First-principles data

| Compound | Space group | Case | observed | Method | Theoretical E_gap [eV] |
|---|---|---|---|---|---|
| Fe-Pd-Ni compound Fe₂PdNi₉ | #65 | - | - | PBEsol | 0.00 |
| potassium platinum hydride K₂PtH₄ | #139 | [100] axis strained uniaxially by -1.6% | - | HSE06@PBE | 3.81 |
| niobium phosphide NbP | #216 | - | NbP (non-centrosymmetric tetragonal, I41md): band gap 0 eV (metallic, no gap) | HSE06 | 0.00 |
| ordered Ga₀.₅Al₀.₅As | #156 | - | - | HSE06@PBE | 1.28 |
| CSi₃ | #42 | - | - | r²SCAN | 0.00 |
| MoTe2 | - | sheet, +3% uniaxial strain in its plane, at right angles to a shortest lattice vector | - | PW91 | 1.13 |
| Ti₃Co₃Si₂Ge | #174 | +2% (0001) biaxial strain, out-of-plane dimension fixed | - | PBEsol | 0.00 |
| 4H-ZnS | - | -1.5% equibiaxial strain in (0001) | unstrained ZnS (4H, P63mc): band gap 3.85 eV | HSE06@PBE | 3.23 |
| manganese indium titanium oxide MnIn₂TiO₆ | #187 | - | - | PBEsol | 0.00 |
| lutetium scandium oxide LuScO₃ | #160 | with the lattice vectors of InScO₃ | - | WC | 3.10 |
| Pb₄Zr₂Sb₂O₁₃ | #44 | - | - | PBE0@PBE | 3.25 |
| cadmium zinc gallium oxide CdZnGa₄O₈ | #216 | with the lattice vectors of CdZnAl₄O₈ | - | PBE0 | 5.06 |